Simulation summary

With PBE, we obtain for TaHfC₂ (P4/mmm) a volume of 12 Å³/atom. Calculations on Ru2Rh3Co3 (P3m1) (+3% biaxial strain in the (0001) plane) with PBEsol yield a volume of 13 Å³/atom. Calculations on SiSn (Fmmm) (-1.2% biaxial strain in the (010) plane) with PET-OMat-S (machine-learned potential) yield a volume of 29 Å³/atom. With r²SCAN, we obtain for NiAs-type TiAs (P63/mmc) (+0.8% biaxial strain in the (0001) plane) a volume of 18 Å³/atom. With PET-MAD-S 1.6 (machine-learned potential), we obtain for Lu2YSc3O9 (P3m1) (+1.5% biaxial strain in the (0001) plane) a volume of 12 Å³/atom. Calculations on SnSi₃Ge₄ (P4̄m2) with PW91 yield a volume of 24 Å³/atom. With PBE, we obtain for Cs₂SeBr₆ (Fm3̄m) (+2.4% uniaxial strain along [111]) a volume of 39 Å³/atom. Calculations on GaInSb₂ (P3m1) with vdW-DF yield a volume of 36 Å³/atom. With PBEsol, we obtain for Ca₃BaO₄ (C2/m) (-0.75% biaxial strain in the (010) plane) a volume of 15 Å³/atom. With PET-MAD-S 1.6+D3(BJ) (machine-learned potential), we obtain for YGa₃In₂N₆ (P3m1) a volume of 14 Å³/atom. With PBE, we obtain for Sn₂Mo (P6₂22) (+0.8% biaxial strain in the (0001) plane) a volume of 20 Å³/atom. With r²SCAN, we obtain for AlGa₃As₃Sb (Pmm2) a volume of 24 Å³/atom. With r²SCAN, we obtain for Mo₂NbN₃ (P3̄m1) a volume of 10 Å³/atom. With rigid-ion Morse (force field), we obtain for AlScO₃ (R3m) (+2% uniaxial strain along [11-20]) a volume of 10 Å³/atom. As measured, unstrained AlScO3 (Pnma) has a volume of 9.30 Å³/atom (diffraction). With rev-vdW-DF2, we obtain for 1T-TiS2 (P-3m1) a volume of 19 Å³/atom. Measurements on it find a volume of 18.96 Å³/atom (diffraction). With PBEsol, we obtain for MoNbO₅ (Amm2) (-1.5% biaxial strain in the (001) plane) a volume of 13 Å³/atom. With PBEsol, we obtain for LiLa2TaO6 (P21/c) a volume of 13 Å³/atom. Calculations on MnPtSb (F4̄3m) with r²SCAN yield a volume of 20 Å³/atom. Experiment gives it a volume of 19.86 Å³/atom (diffraction). With AM05, we obtain for Bi7Sb (R3m) a volume of 34 Å³/atom. Calculations on NbSi2C3 (P3m1) (-2.4% biaxial strain in the (11-20) plane) with PET-OMat-S (machine-learned potential) yield a volume of 11 Å³/atom. Calculations on hexagonal CdSe (+0.5% uniaxial strain along [0001]) with PET-OMat-S+D3(BJ) (machine-learned potential) yield a volume of 29 Å³/atom. When unstrained CdSe (P63mc) is measured, the volume is 28.05 Å³/atom (diffraction). Calculations on Li₂NaTlCl₆ (Pmm2) (at 4.5 GPa) with PET-OMat-S (machine-learned potential) yield a volume of 21 Å³/atom. With PBEsol, we obtain for SnVSr₂S₆ (P3̄m1) a volume of 22 Å³/atom. With PBEsol+D3(BJ), we obtain for Ga₂TeSe (P6̄m2) (-0.8% uniaxial strain along [1-100]) a volume of 26 Å³/atom. With rev-vdW-DF2, we obtain for Ge₂BiSbTe₅ (R3m) a volume of 31 Å³/atom. With r²SCAN, we obtain for SrGa2 (P6/mmm) a volume of 26 Å³/atom. With PBE, we obtain for Y₂MgTe₄ (P6̄m2) (+2% biaxial strain in the (0001) plane) a volume of 42 Å³/atom. With MACE-MPA-0 (machine-learned potential), we obtain for BaPd2PAs (P4/mmm) a volume of 22 Å³/atom. With PBE+D3(BJ), we obtain for BiSb₃Se₄Te₂ (Pm) (-1.5% biaxial strain in the (001) plane) a volume of 28 Å³/atom. With Tersoff (force field), we obtain for orthorhombic tridymite (SiO₂) (C222₁) (-2.4% biaxial strain in the (001) plane) a volume of 15 Å³/atom. Measurements on unstrained SiO2 (C2221) find a volume of 15.08 Å³/atom (diffraction). Calculations on AlInPAs (P3m1) with PBEsol yield a volume of 24 Å³/atom. With LDA, we obtain for TiSi₄C₅ (R3m) a volume of 11 Å³/atom.